Calculated properties

compound & symmetry & system & theory & remark & result & observed \\
\hline
intermetallic Pd4Ni2Pt3 & Fmm2 & - & DFT-HSE06 & doubtful & E_form -0.21 eV atom⁻¹ & - \\
lithium niobium oxide Li8NbO6 & R-3 & - & DFT-HSE06 & doubtful: a missing or small moment may come from starting with too little spin, or none & DOS within ~0.4 eV of E_F 0.296 states/eV per atom & - \\
intermetallic Cr3Rh7 & C2/m & - & DFT-PBEsol & not the ground state & bulk modulus B 257 GPa & - \\
Cs2MnF2Cl4 & I4/mmm & neutral Mn monovacancy (V_Mn), 36-atom cell, from the pure elements & DFT-HSE06 & doubtful: it includes the strain energy of another functional's geometry & ΔE_f 12.17 eV & - \\
barium rhodium boride Ba3Rh7B2 & C2/m & neutral B monovacancy (V_B), 36-atom cell & DFT-r2SCAN & - & avg. 1NN radial relaxation around the defect (+ outward, − inward) 0.015 Å; largest displacement magnitude among host-lattice atoms 0.078 Å & - \\
Ba2Sc2Sb2P & I4/mmm & - & r2SCAN+SOC & - & DOS within ~0.2 eV of E_F 0.828 states/eV per atom & - \\
In4PAs2Sb & I-4 & C at the As position (C_As) (site 2 of 2), 1 in 8 & DFT-PBEsol & - & substitution energy E_sub 3.34 eV & - \\
intermetallic NiCu3Al & R3m & (11-20) surface plane, 9.1 Å film & DFT-r2SCAN & doubtful & spin polarization near the Fermi level -25.18 % & - \\
In6AlP5Sb2 & R3m & S at the P position (S_P) (site 2 of 5), 20% S & DFT-PBEsol & doubtful & net magnetic moment of the simulation cell (spin only) 0.102 μB; maximum site-projected spin moment 0.034 μB & - \\
WMoSSe3 & Pmc21 & sheet, 2 layers & DFT (LDA) & doubtful & E_vac − E_VBM 5.68 eV & - \\
intermetallic WNi2Cu & P4/mmm & (110) surface plane, 3.8 Å film & DFT-r2SCAN & - & surface energy γ 2.56 J/m² & - \\
potassium lutetium oxide KLuO2 & R-3m & (11-20) surface plane, 5.0 Å film & DFT-HSE06 & - & surface energy γ 1.37 J/m² & - \\
barium vanadium nitride BaVN3 & Cmcm & - & PBEsol+DMFT & - & highest long-lived on-site d-electron moment in the paramagnetic (PM) phase 0.069 μB; instantaneous d-shell moment (maximum over sites) 1.629 μB & - \\
potassium hydrosulfide (KHS) & Cmcm & (100) surface plane, 9.3 Å film & DFT-HSE06 & - & E_vac − E_VBM 5.34 eV & - \\
K2TeBr6 & P21/c & - & DFT-HSE06 & - & lattice parameter along the a axis 7.599 Å; unit cell dimension b 8.136 Å; c-axis length 13.02 Å; angle between the a and c axes of the conventional cell 124.9 degrees & a = 7.491, b = 7.549, c = 13.027 Å (on the paper's own axes) \\
V3W6Cr2 & C2/m & - & DFT-PBEsol & - & Debye temperature Θ_D from the average sound velocity 397.8 K & - \\